Calculated properties

When tetragonal Al1 Ga2 N3 in I$\bar{4}$m2, No. 119 is calculated with r2SCAN, the hole eff. mass (directional harmonic avg.) is 0.526 mₑ.
When tetragonal Cd1 Mn2 Ni1 in P4/mmm, No. 123 (constrained to the Mn$_{2}$NiAg lattice) is calculated with PBE, the ⟨d$_{NN}$⟩ is 2.599 Å and the average Cd-site bond length (12 nearest neighbors) is 2.878 Å.
When LaScSi2O7 in C2 is calculated with r2SCAN, the computed band gap is 5.4 eV.
We ran HSE06 on Ba3ZrTi2O9 in Pmm2 (at 6 GPa) and found that its computed band gap is 3.7 eV.
We ran PBEsol on Hf3TiVN5 in Imm2 (-1% uniaxial strain along [010]) (remark: doubtful) and found that its density of states within about 0.2 eV of the Fermi energy is 0.536 states/eV per atom.
We ran PBE+D3(BJ) on trigonal Nb1 Re1 Se8 W2 in P3m1, No. 156 (sheared by +3% between the [11$\bar{2}$0] and [1$\bar{1}$00] axes) and found that its density of states within about 0.4 eV of the Fermi energy is 0.383 states/eV per atom, its degree of spin polarisation around E$_{F}$ is 10.26 %, its maximum local spin moment is 0.451 μB, its strain energy is 2.961 meV per atom and its σ$_{shear}$ is 1.571 GPa.
When orthorhombic In1 N1 Pb2 in Cmcm, No. 63 is calculated with PBE, the cell volume per atom is 24 Å3/atom.
We ran B3LYP on cubic BN (+1.5% biaxial strain parallel to (111)) and found that its computed minimum direct band gap is 10.64 eV. Experimentally, BN (hexagonal (layered), P63/mmc) has a smallest direct gap of 6.42 eV (film, 300 K, photocurrent excitation spectroscopy).
When trigonal Hg1 Mg2 Se1 Te2 in P3m1, No. 156 is calculated with PBEsol, the mass density is 5.136 g/cm³, the ⟨d$_{NN}$⟩ is 2.712 Å, the lattice parameter along the a axis is 4.470 Å, the lattice constant c is 10.90 Å and the average Mg-site bond length (4 nearest neighbors) is 2.729 Å.
We ran PET-OMat-S (machine-learned potential) on Ca2ZrMnBi4 in P-4m2 (remark: without LO-TO splitting) and found that its highest-frequency Γ mode without LO–TO splitting is 179 cm^-1.
When hexagonal C2 W1 Zr1 in P$\bar{6}$m2, No. 187 is calculated with LAK (remark: doubtful: it includes the strain energy of another functional's geometry), the E$_{form}$ is -0.1 eV per atom.
When tetragonal Al4 Cu1 Ni1 in P4/mmm, No. 123 is calculated with SevenNet-l3i5 (machine-learned potential), the lowest ω$_{opt}$(Γ) (< 0 if imaginary) is 62.53 cm^-1.
When orthorhombic Cu1 F4 Lu1 in Cmmm, No. 65 (at 1 GPa) is calculated with PBEsol, the cell volume per atom is 14 Å3/atom.
When a two-dimensional (2D) nanosheet of C (in-plane uniaxial ε = +4.8%, ⊥ shortest lattice translation, other dimensions kept constant) is calculated with PBE (remark: without LO-TO splitting), the highest-frequency Γ mode without LO–TO splitting is 1480 cm^-1.
We ran LDA on tetragonal Hf1 O6 Sn1 Sr2 in I4/m, No. 87 and found that its electron band mass is 0.39 mₑ.
When trigonal Ce2 O6 Zr1 in P$\bar{3}$m1, No. 164 is calculated with PBEsol, the cell volume per atom is 12 Å3/atom.
We ran optB86b-vdW on a two-dimensional (2D) nanosheet of Br1 Cr1 O1 (under an in-plane biaxial strain of -3%) and found that its electron band mass is 0.99 mₑ.
When tetragonal Mg1 O2 Pb1 in P4/nmm, No. 129 (-0.8% uniaxial deformation along [001]) is calculated with HSE06@PBE, the computed minimum direct band gap is 2.842 eV.
When trigonal C4 Hf5 V1 in P$\bar{3}$m1, No. 164 is calculated with PBEsol, the cell volume per atom is 14 Å3/atom.
When a sheet of Ga2TeSe (+2% biaxial strain in its plane) is calculated with LDA (remark: doubtful), the E$_{vac}$ − E$_{VBM}$ is 5.9 eV.
When monoclinic N7 Sc4 Y3 in C2/m, No. 12 is calculated with PBEsol, the computed band gap is 0.0 eV.
We ran PBE on tetragonal ordered Hf$_{0.75}$Ti$_{0.25}$O$_{2}$ in P$\bar{4}$m2, No. 115 and found that its cell volume per atom is 11 Å3/atom.
We ran PBEsol on a two-dimensional (2D) nanosheet of Hf1 Se1 Te1 (under an in-plane biaxial strain of +0.75%) and found that its lowest ω$_{opt}$(Γ) (< 0 if imaginary) is 88.80 cm^-1.
When rhombohedral Cd1 Pb1 Se1 Te1 in R3m, No. 160 is calculated with r2SCAN, the electron band mass is 0.46 mₑ.
When wurtzite CdSe is calculated with B3PW91, the computed minimum direct band gap is 1.793 eV. In experiments on it, the band gap is 1.7 eV (hexagonal).
We ran LDA on a two-dimensional (2D) nanosheet of Ge1 S1 Se3 Sn1 and found that its computed minimum direct band gap is 0.344 eV.
When KScHf2O6 in Amm2 (on the lattice of KScTi2O6) is calculated with r2SCAN, the ⟨d$_{NN}$⟩ is 2.010 Å and the average Hf-site bond length (6 nearest neighbors) is 1.978 Å.
When hexagonal Cd1 Hf1 Rb2 Se4 in P$\bar{6}$m2, No. 187 (-0.75% biaxial strain parallel to (0001)) is calculated with PBE, the computed band gap is 0.0 eV.
We ran PET-OMAD-S (machine-learned potential) on orthorhombic ordered Ta$_{0.5}$Nb$_{0.5}$N in Imm2, No. 44 and found that its bulk modulus is 308 GPa.
We ran optB88-vdW on monoclinic Pt1 S4 Sn1 in P2/m, No. 10 (at 4 GPa) and found that its computed minimum direct band gap is 0.448 eV.
We ran r2SCAN on orthorhombic H1 Ni1 S2 in Cmcm, No. 63 and found that its cell volume per atom is 14 Å3/atom.
We ran LDA on a sheet of MoS2 and found that its E$_{vac}$ − E$_{VBM}$ is 6.2 eV.